- InAl5P2As4 (Pmm2): GGA-PBE calculated bandgap energy 1.27 eV
- NaCuO (I4/mmm): GGA-PBEsol ΔHf -0.98 eV per atom
- Cd2SeTe (R3m): HSE03 calculated bandgap energy 0.91 eV
- Al1 N2 Y1 (P-6m2): GW (G₀W₀@PBE) calculated min. direct gap 1.021 eV
- S1 Se2 Te1 Zn4 (Pm): PBE+D4 average electron effective mass 0.11 mₑ
- As2 Cs2 Fe2 O7 (Imm2): PBE+U cell volume per atom 21.4 Å3/atom
- Hg1 S3 Se2 Zn4 (Cm), biaxially strained by -1% in the (0001) plane: PET-MAD-S 1.6 (machine-learned potential) energy relative to the unstrained structure 1.680 meV atom⁻¹, average in-plane stress (tensile positive) -1.237 GPa
- hexagonal-diamond germanium, biaxially strained by -1.2% in the (0001) plane: LDA (remark: without LO-TO splitting) maximum zone-center phonon frequency (no LO-TO splitting) 303 1/cm [experimental value: unstrained Ge (4-layer polytype, P63/mmc): highest zone-centre phonon 299 cm⁻¹ (powder, Raman)]
- ordered HfSi0.5Ge0.5 (Pmmm): GGA-PBE ΔHf -0.45 eV per atom
- TaNbC2 (R-3m): PET-OMat-S (machine-learned potential) lowest zone-centre optic mode frequency (negative when imaginary) 92.91 1/cm
- Ti (P6/mmm), +0.8% biaxial strain in the (11-20) plane: GGA-PBE lowest zone-centre optic mode frequency (negative when imaginary) 131.9 1/cm
- alpha-manganese telluride, biaxially strained by +2.4% in the (0001) plane: LDA DOS within ~0.2 eV of EF 0.759 states/eV per atom, Fermi velocity averaged over the Fermi surface 2.573 10⁵ m/s, largest atomic spin magnetic moment 2.771 Bohr magnetons, energy relative to the unstrained structure 5.286 meV atom⁻¹, average in-plane stress (tensile positive) 1.993 GPa [experimental value: unstrained MnTe (NiAs type, P63/mmc): ordered moment 5 μB (for Mn)]